Ca3Fe2N4 (Imm2)
functional: r2SCAN
theoretical energy gap: 0.84 eV

RhIrCuGe (F-43m)
functional: r2SCAN
optical reflectivity R at 450 nm: 49 %
optical reflectivity R at 550 nm: 52 %
optical reflectivity R at 633 nm: 57 %
optical reflectivity R at 650 nm: 57 %

CsRbSe3 (Cmc21)
functional: HSE06
theoretical energy gap: 1.70 eV

Pd7Pt2 (P-31m)
functional: r2SCAN
single-crystal elastic constant C11: 300 GPa
single-crystal elastic constant C12: 158 GPa
single-crystal elastic constant C13: 147 GPa
single-crystal elastic constant C33: 307 GPa
single-crystal elastic constant C44: 51.8 GPa
single-crystal elastic constant C15: 22.5 GPa

InPS4 (C2221)
functional: r2SCAN+rVV10
splitting of the top two valence bands: 0.25 eV

YZnInTe3 (Pnma)
functional: r2SCAN+rVV10
mh* along b: 0.46 mₑ
effective mass of holes in the c direction: 0.46 mₑ
mh* (∥ a): 0.75 mₑ

SrRh3Si2 (Imma)
functional: r2SCAN
bulk modulus: 157 GPa

TiSnAs (P4/nmm)
functional: r2SCAN
nearest-neighbour bond length d(Ti–As): 2.57 angstrom
nearest-neighbour bond length d(Ti–Sn): 2.90 angstrom

CaFe3Si4O12 (C2)
functional: r2SCAN+U
largest spin magnetic moment in an atom-centered sphere: 3.51 μB

NaPbScCl6 (P-31c)
functional: r2SCAN+rVV10 shifted to the HSE06 gap
n(E ⊥ c) at 589 nm: 1.92
refractive index nc at 589 nm: 1.84

Yb2CuWO6 (C2/m)
functional: r2SCAN+U
net magnetization: 0.094 T
Fermi-level spin polarization: -100 %

Ag6Si2O7 (P2/c)
functional: r2SCAN
V/N: 13.4 Å3/atom
experiment: volume 13.57 Å³/atom (diffraction)

Mn2S3 (R-3)
functional: r2SCAN
shear elastic modulus: 29.8 GPa
Young's modulus E: 74.6 GPa
Poisson's ratio: 0.25
crystallographic density Dx: 3.72 g/cm^3
bulk modulus: 48.6 GPa
universal anisotropy: 0.39

ZnSi64 (P-43m)
functional: HSE06
theoretical energy gap: 0.16 eV

CeCdI6 (P-31m)
functional: r2SCAN+rVV10 shifted to the HSE06 gap
n(E ⊥ c) at 589 nm: 2.90
refractive index nc at 589 nm: 2.69

YbB6 (Pm-3m)
functional: r2SCAN
V/N: 9.9 Å3/atom

Ni6Zn5Ga (P2/m)
functional: r2SCAN
width of the hyperbolic region: 0.00 eV
absorptive part ε2 of the interband dielectric function averaged from 800 to 2500 nm: 19

SrNi(SeO4)2 (R-3)
functional: r2SCAN+U shifted to the HSE06 gap
n(E ⊥ c) at 589 nm: 1.86
refractive index nc at 589 nm: 1.80

SnBrCl (Pnma)
functional: r2SCAN+rVV10
nearest-neighbour bond length d(Sn–Cl): 2.64 angstrom
nearest-neighbour bond length d(Sn–Br): 2.87 angstrom

Ti3WRu2 (P4/mmm)
functional: r2SCAN
shear elastic modulus: 97.8 GPa
Young's modulus E: 256 GPa
Poisson's ratio: 0.31
crystallographic density Dx: 9.83 g/cm^3
bulk modulus: 220 GPa
universal anisotropy: 0.06

ZrTi2AgC (P4/mmm)
functional: r2SCAN
nearest-neighbour bond length d(Ti–C): 2.11 angstrom
nearest-neighbour bond length d(Zr–C): 2.25 angstrom
nearest-neighbour bond length d(Zr–Ag): 2.98 angstrom

Sc8As3PS4 (R-3m)
functional: r2SCAN
plasma energy: 4.56 eV
RMS Fermi velocity: 6.38 ×10⁵ m/s
ρ0λ product: 15.8 ×10⁻¹⁶ Ω m²
plasma frequency along the direction where it is lowest: 4.51 eV
highest plasma frequency ωp in any direction: 4.65 eV
electrical resistivity times electron mean free path (ρ·λ) for transport along the best axis: 15.4 ×10⁻¹⁶ Ω m²

wurtzite BN
functional: r2SCAN
N quadrupolar coupling constant CQ (absolute value): 0.225 MHz
highest N NQR frequency: 0.169 MHz

Ba2La4CuPtO10 (Cmmm)
functional: r2SCAN + spin-orbit coupling
μ_orb of Cu (spins ∥ b): 0.020 μB
orbital moment of Cu for c-axis magnetisation: 0.021 μB

Sc4S (R-3m)
functional: r2SCAN
remark: metallic, and in good metals electrons carry most of the heat
B/G ratio: 1.81
longitudinal sound velocity: 6.07 km s⁻¹
speed of sound (transverse waves): 3.42 km s⁻¹
vm: 3.81 km s⁻¹
Debye temperature: 399 K
theoretical minimum κL: 0.89 W/mK

Sc5Sn2Sb2 (Cmce)
functional: r2SCAN
shear elastic modulus: 40.0 GPa
Young's modulus E: 102 GPa
Poisson's ratio: 0.27
crystallographic density Dx: 5.44 g/cm^3
bulk modulus: 73.5 GPa
universal anisotropy: 0.37

Pb3(PO4)2 (C2/c)
functional: r2SCAN
n-type DOS effective mass: 0.76 mₑ
300 K effective density of conduction-band states NC: 1.6e+19 cm⁻³
energy distance from the lowest conduction band to the next: 0.40 eV
hole effective mass mp*: 1.7 mₑ
valence band DOS mass: 2.5 mₑ
VB effective density of states at 300 K: 1e+20 cm⁻³

Tl3Mn2I8 (C2/m)
functional: r2SCAN+U+rVV10
net magnetization: 0.20 T
Fermi-level spin polarization: 54 %

BaCuP2O7 (P-1)
functional: r2SCAN
Cu quadrupolar coupling constant CQ (absolute value): 84.0 MHz
highest Cu NQR frequency: 42.1 MHz

Nb2RuSi2 (C2/m)
functional: r2SCAN
Fermi-level DOS projected onto Nb 4d orbitals (per eV per Nb atom): 0.59
Fermi-level DOS projected onto Ru 4d orbitals (per eV per Ru atom): 0.48
Fermi-level DOS projected onto Si 3p orbitals (per eV per Si atom): 0.086

SrMg2Au (Cmcm)
functional: r2SCAN
interband imaginary permittivity ε″ at 0.5 eV: 82
interband imaginary permittivity ε″ at 0.75 eV: 42
interband imaginary permittivity ε″ at 1 eV: 29
interband imaginary permittivity ε″ at 1.25 eV: 19
interband imaginary permittivity ε″ at 1.5 eV: 16
interband imaginary permittivity ε″ at 2 eV: 12

Lu2CTe (P63/mmc)
functional: r2SCAN
V/N: 20.6 Å3/atom